First-principles data

Task: estimate the r²SCAN with the coupling to phonons result for B6MgScTi (P6mm, #183).
Answer: linear specific heat coefficient at the r2SCAN level 5.07 mJ/(mol K²)

Q: What does Boltzmann equation in the hybrid HSE06 give for AgCoNiO4 (P21/m, #11) (temperature: 300)?
A: The phonon ⟨Γ/ω⟩ at 300 K (HSE06, BTE) is 12.20 %.

Q: What does hybrid DFT (HSE06) give for O6Po2Ti (Aea2, #41)?
A: The computed energy band gap is 3.9 eV.

Q: What does optB86b-vdW give for PoSe3 (P21/m, #11)?
A: The mean atomic volume is 28 A^3/atom.

Task: estimate the Boltzmann equation in PET-MAD, on a structure that the potential relaxed and DFT didn't result for zinc germanium phosphide (ZnGeP2) (P-4m2, #115) (temperature: 300, grain: 20).
Answer: MLIP-BTE ⟨κ_lat⟩ at 300 K 50.34 W/m-K, largest principal value of the lattice thermal conductivity tensor at 300 K (machine learning interatomic potential, phonon BTE) 52.00 W/m-K, lattice contribution to the thermal conductivity at 300 K, minimized over direction (Boltzmann equation, ML interatomic potential) 47.03 W/m-K, ratio of maximum to minimum directional lattice thermal conductivity at 300 K from the Boltzmann transport equation with a machine learning interatomic potential 1.11, directionally averaged lattice thermal conductivity κL of the isotopically pure crystal at 300 K from the phonon BTE with an ML potential 57.57 W/m-K and avg. phonon linewidth/frequency (300 K, BTE, ML potential) 0.70 %
When ZnGeP2 (chalcopyrite, I-42d) is measured, the thermal conductivity is 36 W/(m K) (single crystal).

Q: What does DFT (r2SCAN) give for AgBaCuGeTe4 (P31, #144)?
A: The net spin moment is 0.0 μB/atom.

Task: estimate the DFT (r2SCAN) result for BaLaO6ScZr (R3, #146).
Answer: computed energy band gap 4.5 eV

Task: estimate the optB86b-vdW result for PS2 (P-3m1, #164).
Answer: computed energy band gap 0.0 eV

Q: What does r²SCAN+rVV10 give for zinc cyanamide (ZnCN2) (P42/mmc, #131)?
A: The net spin moment is 0.0 μB/atom.

Task: estimate the hybrid DFT (HSE06) result for cubic perovskite barium titanate.
Answer: optical dielectric constant 5.43, minimum optical phonon frequency at q = 0 -246 cm-1 and max. Gamma-point phonon frequency (incl. LO/TO splitting) 676 cm-1
When BaTiO3 (P4mm) is measured, the electronic permittivity is 5.8 (square of refractive index).

Q: What does DFT (r2SCAN) give for Ga3La2O9Y (P3c1, #158) (remark: without LO-TO splitting)?
A: The highest Γ-point phonon frequency is 721 cm-1.

Q: What does hybrid DFT (HSE06) give for boron nitride (BN) (F-43m, #216) (nonmagnetic calculation)?
A: The computed smallest valence-to-conduction band separation at the same k-point is 10.65 eV and the density ρ is 3.54 g/cc.
As measured, BN (c-BN, F-43m) has a density of 3.487 g/cm³ (298 K). As measured, BN (hexagonal layered, P63/mmc) has a smallest direct gap of 6.36 eV (film, 300 K, photocurrent excitation spectroscopy).

Task: estimate the DFT (r2SCAN) result for NbZn2 (P63/mmc, #194).
Answer: net spin moment 0.0 μB/atom

Q: What does r²SCAN+rVV10 give for AlB2Re2 (Cmmm, #65)?
A: The ΔHf is -0.2 eV/atom.

Q: What does r²SCAN, of the electrons alone, at long wavelengths give for Al2O3 (C2/m)?
A: The optical birefringence is 0.048 and the index of refraction is 1.644.
In experiments on Al2O3 (corundum, R-3c), the size of the birefringence is 0.008 (ruby and sapphire varieties). In experiments on Al2O3 (sapphire, R-3c), the refractive index is 1.769 (at 589.3 nm, 293 K).

Task: estimate the DFT (r2SCAN) result for AgAs3Si2 (Cc, #9).
Answer: density ρ 4.84 g/cc and E_coh 3.49 eV/atom